First-principles data

formula & space group & case & measured & theory & remark & result \\
\hline
Ni & - & - & ordered moment 0.62 μB (for Ni, neutron scattering) & WC & - & electronic DOS in a window of about ±0.2 eV centered on the Fermi energy 1.620 states/eV per atom; mean Fermi velocity ⟨vF⟩ 2.911 10⁵ m/s; spin polarisation near the Fermi level -78.86 %; maximum atom-resolved spin moment 0.642 μ_B \\
orthorhombic ZrTaGe2 & Pmmm & - & - & LDA & doubtful: the average over energy may be far from the value at the Fermi level itself, and can even change the other way & electronic DOS in a window of about ±0.2 eV centered on the Fermi energy 0.525 states/eV per atom \\
Ir7Ni & C2/m & +2.4% biaxial strain in the (100) plane, other dimensions held & - & PBEsol & - & electronic DOS in a window of about ±0.2 eV centered on the Fermi energy 1.190 states/eV per atom; energy relative to the unstrained structure 40.66 meV/atom; average in-plane stress (tensile positive) 18.49 GPa \\
rhombohedral Hf2Nb2VC5 & R3m & - & - & PBE & - & electronic DOS in a window of about ±0.2 eV centered on the Fermi energy 0.359 states/eV per atom \\
tetragonal Zr2Au2In & P4/mbm & same cell size and shape as Zr2Ni2In & - & PBEsol & - & electronic DOS in a window of about ±0.2 eV centered on the Fermi energy 0.527 states/eV per atom \\
HgGeBi2 & P3m1 & - & - & PBE & - & electronic DOS in a window of about ±0.2 eV centered on the Fermi energy 0.476 states/eV per atom; mean Fermi velocity ⟨vF⟩ 4.491 10⁵ m/s \\
La2IrAuSi2 & Imm2 & -1.5% uniaxial strain along [100] & - & PBEsol & - & electronic DOS in a window of about ±0.2 eV centered on the Fermi energy 0.670 states/eV per atom; energy relative to the unstrained structure 1.459 meV/atom; applied uniaxial stress (σ > 0 for tension) -1.437 GPa \\
La2NP & R-3m & - & - & r2SCAN & doubtful & electronic DOS in a window of about ±0.2 eV centered on the Fermi energy 0.046 states/eV per atom \\
cubic ZrN & Fm-3m & same cell size and shape as TiN & - & r2SCAN & - & electronic DOS in a window of about ±0.2 eV centered on the Fermi energy 0.253 states/eV per atom; mean Fermi velocity ⟨vF⟩ 12.48 10⁵ m/s \\
tetragonal BaMnGe & P4/nmm & - & ordered moment 3.7 μB (for Mn, by neutron diffraction) & LDA & - & electronic DOS in a window of about ±0.2 eV centered on the Fermi energy 0.634 states/eV per atom; maximum atom-resolved spin moment 3.117 μ_B \\
tetragonal FePt2Ni & P4/mmm & uniaxial strain ε = +2.4% along [001] & - & PBE & - & electronic DOS in a window of about ±0.2 eV centered on the Fermi energy 1.088 states/eV per atom; mean Fermi velocity ⟨vF⟩ 3.550 10⁵ m/s; spin polarisation near the Fermi level -48.36 %; maximum atom-resolved spin moment 2.967 μ_B; energy relative to the unstrained structure 4.613 meV/atom; applied uniaxial stress (σ > 0 for tension) 4.550 GPa \\
HfWN2 & P-6m2 & +3% uniaxial strain along [1-100] & - & PBE & - & electronic DOS in a window of about ±0.2 eV centered on the Fermi energy 0.327 states/eV per atom \\